First-principles data

## orthorhombic KInSTe (Pmm2)
revPBE results
volume: 39 Å³ per atom

## BaAlSiH (P3m1), +1% biaxial strain in the (10-10) plane
DFT (PBEsol) results
energy relative to the unstrained cell: 1.130 meV/atom
mean in-plane stress, positive in tension: 1.028 GPa

## hexagonal ordered W0.5Mo0.5S2 (P-6m2)
rev-vdW-DF2 results
volume: 18 Å³ per atom

## CuRuCoNi (F-43m)
DFT (PBE) results
calculated band gap: 0.0 eV

## CdI2-type titanium ditelluride
PBE+D3(BJ) results
resistivity times mean free path, ρλ (in the basal plane): 15.99 10⁻¹⁶ Ω m²

## rhombohedral Zr5C2N3 (R-3m), on the lattice of Nb5C2N3
DFT (PBE) results
mean distance to the nearest neighbour: 2.218 Å
mean distance from the Zr site to its 6 nearest neighbours: 2.227 Å

## ZnSiO3 (Ibam), +1.5% uniaxial strain along [100]
DFT (PBEsol) results
volume: 14 Å³ per atom
measured: unstrained ZnSiO3 (C2/c): volume 11.05 Å³/atom (diffraction)

## trigonal ZrSi5C3Ge3 (P3m1)
WC results
remark: doubtful: it includes the strain energy of another functional's geometry
formation energy: 0.2 eV per atom

## tetragonal GeTiO4 (P-42_1m)
DFT (PBE) results
hole mass (harmonic mean over directions): 1.734 m_e

## Ca3SiO (Pm-3m)
DFT (r2SCAN) results
density: 2.616 g/cm³
mean distance to the nearest neighbour: 2.549 Å
lattice constant a: 4.707 Å
mean distance from the Si site to its 12 nearest neighbours: 3.329 Å

## orthorhombic copper peroxide (CuO2) (Cmcm)
r2SCAN+rVV10 results
formation energy: -0.2 eV per atom

## tetragonal PbSc2HfO6 (P4/mmm)
DFT (PBE) results
mean electron effective mass: 0.41 electron masses

## rhombohedral BiAlO3 (R3c)
DFT (r2SCAN) results
remark: doubtful
shortest distance from Bi to its first shell of neighbours: 2.305 Å
longest distance from Bi to its first shell of neighbours: 2.522 Å

## GaAlO3 (R32), R32 order with 12% unlike pairs
PBE0@PBE results
calculated band gap: 6.5 eV
measured: GaAlO3 (alloy, R-3c): band gap 6.45 eV (film, XPS energy-loss onset)

## rhombohedral Pd3Au3Sn2 (R-3m)
DFT (PBE) results
volume: 18 Å³ per atom

## trigonal Zn4S3O (P3m1), -2% biaxial strain in the (0001) plane
DFT (PBEsol) results
strain normal to the (0001) plane: 1.478 %

## Zn2Sc3AlO8 (R-3m), +2% biaxial strain in the (0001) plane
DFT (PBEsol) results
strain normal to the (0001) plane: -1.324 %

## orthorhombic ordered GaP0.25Sb0.75 (Pmm2), on the lattice of In4PSb3
DFT (r2SCAN) results
elastic Debye temperature: 247.0 K

## SnSi2CGe2 (P3m1)
rev-vdW-DF2 results
volume: 18 Å³ per atom

## tetragonal LaMnZn2 (P4/mmm), spins alternating (001) planes
PW91 results
net magnetic moment: 0.0 μB per atom

## trigonal ordered GaTe0.25Se0.75 (P3m1), at 1 GPa
PBE+D3(BJ) results
lattice constant a: 3.834 Å
lattice constant c: 31.57 Å
density: 5.316 g/cm³
mean distance to the nearest neighbour: 2.481 Å
shortest distance from Se to its first shell of neighbours: 2.492 Å
longest distance from Se to its first shell of neighbours: 2.497 Å

## Mo3Nb2Cr3N8 (Pm)
DFT (PBEsol) results
remark: not the ground state
density of states within about 0.4 eV of the Fermi level: 0.444 states/eV per atom
spin polarisation near the Fermi level: 18.57 %
largest spin moment on one atom: 2.145 μB

## hexagonal KSn2AsBr2 (P-6m2), +3.6% shear strain between [0001] and [11-20]
LDA (VWN) results
calculated band gap: 0.0 eV

## tetragonal Hf2RuNi (P4/mmm), -1% biaxial strain in the (001) plane
PET-OMAD-S (machine-learned potential) results
volume: 16 Å³ per atom